Calculated properties

formula  symmetry  system  measured  method  remark  result
Ga3Al2As5  R3m  (11-20) surface, 6.1 Å film  -  PBE+D3(BJ)  -  CBM depth below vacuum 4.70 eV
SnGeSb2  I-42d  (110) surface, 5.7 Å film  -  r2SCAN meta-GGA  doubtful: it includes the strain energy of another functional's geometry  surface energy γ 0.08 J/m2
TiNiSi  F-43m  (110) surface, 9.9 Å film  -  DFT (PBE)  -  CBM depth below vacuum 4.08 eV
karrooite (MgTi2O5)  Cmcm  (001) surface, 15.2 Å film  bulk MgTi2O5 (pseudobrookite, Cmcm): band gap 3.4 eV  DFT (PBEsol)  -  computed smallest direct gap 2.499 eV
tetragonal tungsten disilicide (110)  I4/mmm  4.5 Å film  WSi2 (I4/mmm): work function 4.7 eV (300 K)  AM05  -  electron work function 4.38 eV
Zr2NbMoC4  C2/m  (010) surface, 6.4 Å film  -  DFT (PBE)  -  average nearest-neighbor distance ⟨dNN⟩ 2.104 Å; geometric slab thickness excluding atomic radii 4.771 Å; minimum interatomic distance 2.010 Å
ordered ZnS0.5Te0.5  P3m1  -  ZnS0.5Te0.5 (alloy): band gap 2.36 eV  rev-vdW-DF2  -  computed largest eigenvalue gap in the neighborhood of the Fermi level 0.316 eV; computed energy separation between the highest filled and lowest empty states 0.316 eV
Ga2AlInO6  R3  -  -  DFT (PBEsol)  -  computed largest eigenvalue gap in the neighborhood of the Fermi level 2.612 eV; computed energy separation between the highest filled and lowest empty states 2.612 eV
HfNbNO3 (100)  P21  5.0 Å film  -  r2SCAN meta-GGA  -  CBM depth below vacuum 4.52 eV
PAsO4  Pnma  2D slab, 1 layer  -  HSE06@PBE  -  computed smallest direct gap 6.244 eV
LaAc3  -  (111)-oriented film, about 9 Å thick  -  r²SCAN+SOC  -  density of states within about 0.2 eV of the Fermi energy 1.820 states/eV per atom
ordered Al0.5In0.5P  P-4m2  -  -  DFT-LDA  doubtful: it includes the strain energy of another functional's geometry  excess enthalpy over a mechanical mixture of F-43m InP and F-43m AlP 9.807 meV atom⁻¹
ordered NbSe0.5Te1.5  -  2D slab  -  DFT (PBEsol)  -  density of states within about 0.4 eV of the Fermi energy 0.774 states/eV per atom
zinc telluride (110)  -  19.3 Å film  ionisation energy 5.75 eV ((110) face)  r²SCAN+D3(BJ)  -  valence band maximum below the vacuum level 5.36 eV
CdHgIr2O6  Amm2  -  -  DFT (PBE)  -  theoretical density 10.72 g/cm3; average nearest-neighbor distance ⟨dNN⟩ 2.096 Å; a-axis lattice constant 7.345 Å; b-axis length 3.157 Å; lattice parameter c 10.60 Å; Cd–neighbour distance averaged over the 8 closest atoms 2.506 Å
α-quartz germanium dioxide  -  -  band gap 6.6 eV (hexagonal, quartz type)  HSE06@PBE  -  computed smallest direct gap 5.329 eV
cubic titanium hydride  -  -  formation enthalpy -130.3 kJ/mol (reaction calorimetry with H2 gas at 323 K)  r²SCAN+rVV10  doubtful: it includes the strain energy of another functional's geometry  ΔHf -0.57 eV/atom
D019 Ti3Ga  P63/mmc  -  -  HSE06 hybrid DFT  -  computed energy separation between the highest filled and lowest empty states 0.000 eV
indium phosphide  -  (110)-oriented film, about 13 Å thick, with N for the outermost P  -  HSE06@PBE  doubtful: the gap is so narrow that the bands may be crossed or inverted  computed smallest direct gap 0.102 eV
LiAgF2  Pmn21  (100) surface, 9.4 Å film  -  DFT (PBE)  -  CBM depth below vacuum 4.80 eV
Rb2Tl2BrCl5  I4mm  -  -  PBEsol+D3(BJ)  doubtful  directionally averaged hole effective mass (harmonic mean) 0.542 m₀
3R-molybdenum disulfide  R3m  -  MoS2 (P63/mmc): electron mass 0.85 m_e (approximate, electron-doped surface layer, density of order 1e13 cm-2, ARPES)  LDA (VWN)  -  conduction-band effective mass 0.60 m₀
ordered Sc0.5In0.5N (110)  P4/mmm  9.1 Å film  -  DFT-LDA  doubtful: it includes the strain energy of another functional's geometry  surface energy γ 1.21 J/m2
KZn4AsO3  P-6m2  -  -  WC  -  volume per atom 16.3 Å^3/atom
CaMoS2Cl  I-4m2  (100) surface, 7.6 Å film  -  DFT (PBE)  -  valence band maximum below the vacuum level 5.11 eV
murashkoite (iron monophosphide)  -  Se_P center, under +4.5% of biaxial strain in the (001) plane, 1 in 16  -  DFT (PBEsol)  -  substitution energy 1.16 eV
MnP-type iridium monosilicide  -  -  a = 5.546 Å (powder, on the paper's own axes), density 13.1 g/cm³  DFT (PBEsol)  -  a-axis lattice constant 5.539 Å; b-axis length 3.226 Å; lattice parameter c 6.281 Å; theoretical density 13.04 g/cm3; average nearest-neighbor distance ⟨dNN⟩ 2.412 Å; minimum interatomic distance 2.412 Å
ordered Sc0.75In0.25N  Pm-3m  -  -  r2SCAN meta-GGA  -  volume per atom 11.8 Å^3/atom
RbTiPBr2  P-6m2  -  -  DFT-LDA  -  density of states within about 0.4 eV of the Fermi energy 0.317 states/eV per atom
wurtzite cadmium telluride (10-10)  P63mc  4.0 Å film  CdTe (F-43m): ionisation energy 5.72 eV  r²SCAN+rVV10  -  valence band maximum below the vacuum level 5.61 eV
TaMoN2  P-6  Nb substituting for Mo (site 2 of 3), 1 in 9  -  DFT (PBEsol)  -  density of states within about 0.4 eV of the Fermi energy 0.475 states/eV per atom
ScTaFe  Fmmm  (110) surface, 4.5 Å film  -  MACE-MPA-0 (machine-learned potential)  -  surface energy γ 1.73 J/m2